How well do first-principles methods describe BaBe2(BO3)F3 (P63)?

### Volume
| source | value | notes |
|---|---|---|
| lab | 11.75 Å³/atom | 153 K, diffraction |
| r²SCAN+rVV10 | 11.51 Å³/atom | calculated |
| r2SCAN | 11.76 Å³/atom | calculated |